Calculated properties

vdW-DF3-opt1 run on Sr3SSe2(11-20) slab (P-3m1, trigonal), t_film = 10.8 Å finished: calculated direct gap Eg,dir = 1.678 eV
DFT-HSE06 run on HPbOI (C2/m, monoclinic) finished: calculated direct gap Eg,dir = 3.140 eV
DFT-r2SCAN run on InGeI3(110) slab (Cmcm, orthorhombic), t_film = 12.4 Å (remark: doubtful: the cells may differ in a second way, such as a distortion that only some of them made, so their differences needn't come from the stated change) finished: calculated direct gap Eg,dir = 1.979 eV
DFT-r2SCAN run on KLi2F3 (I4/mmm, tetragonal) finished: calculated direct gap Eg,dir = 8.311 eV
r²SCAN+D3(BJ)-ATM run on SrCa5S6(010) slab (C2/m, monoclinic), t_film = 12.1 Å finished: calculated direct gap Eg,dir = 2.492 eV
HISS+SOC run on FrCuO (Cmcm), (100) surface, 12.2 Å film finished: calculated direct gap Eg,dir = 2.045 eV
HSE03 run on MgCuInTe3(010) slab (Cm, monoclinic), t_film = 8.9 Å finished: calculated direct gap Eg,dir = 1.889 eV
DFT-HSE06 run on Ga2Al2PSb3 (Cm) finished: calculated direct gap Eg,dir = 1.083 eV
DFT-HSE06 run on In2TeMoO8 (Cmmm) finished: calculated direct gap Eg,dir = 1.003 eV, direction-averaged hole mass mh (harmonic mean) = 0.255 mₑ
HISS run on CsGaBiH(11-20) slab (P3m1, trigonal), t_film = 9.1 Å finished: calculated direct gap Eg,dir = 1.802 eV
DFT-HSE06 run on Pb6S5Te (P2/m, monoclinic) finished: calculated direct gap Eg,dir = 0.711 eV
HISS run on Cd4HgSeTe4(010) slab (Cm, monoclinic), t_film = 6.8 Å finished: calculated direct gap Eg,dir = 2.277 eV
r²SCAN+rVV10 run on Al5P4Sb (I-4), (100) surface, 17.7 Å film finished: calculated direct gap Eg,dir = 1.328 eV
HISS run on RbK4F5, (110) film, about 11 Å thick ({321} on the underlying cubic axes), with Cs for the outermost K finished: calculated direct gap Eg,dir = 6.744 eV
HISS run on MgLuAlO4(11-20) slab (R3m, rhombohedral), t_film = 5.0 Å finished: calculated direct gap Eg,dir = 5.298 eV
DFT-PBEsol run on Cd3SnSe4(100) slab (I-42m, tetragonal), t_film = 6.2 Å finished: calculated direct gap Eg,dir = 0.746 eV
DFT-HSE06 run on In2AlN2As(100) slab (Imm2, orthorhombic), t_film = 5.5 Å finished: calculated direct gap Eg,dir = 1.554 eV
DFT-HSE06 run on Fr5Br2I3(110) slab (C2/m, monoclinic), t_film = 15.2 Å finished: calculated direct gap Eg,dir = 4.224 eV
r²SCAN+D3(BJ)-ATM run on MgCu2Se2 (R-3m), (11-20) surface, 3.9 Å film finished: calculated direct gap Eg,dir = 1.798 eV
DFT-r2SCAN run on Ba2Se3 (P-1, triclinic) finished: calculated direct gap Eg,dir = 1.657 eV
DFT-r2SCAN run on Ca6SeTe5(010) slab (C2/m, monoclinic), t_film = 19.8 Å finished: calculated direct gap Eg,dir = 1.722 eV
DFT-HSE06 run on ZnAs2 (P43212) finished: calculated direct gap Eg,dir = 1.772 eV; vs experiment: ZnAs2 (monoclinic, P21/c): band gap 1.05 eV (exciton optical spectroscopy)
DFT-HSE06 run on SrHN (Cmcm), (010) surface, 12.6 Å film finished: calculated direct gap Eg,dir = 1.647 eV
DFT-r2SCAN run on Mg3ZnO4 (Cm, monoclinic) finished: calculated direct gap Eg,dir = 3.208 eV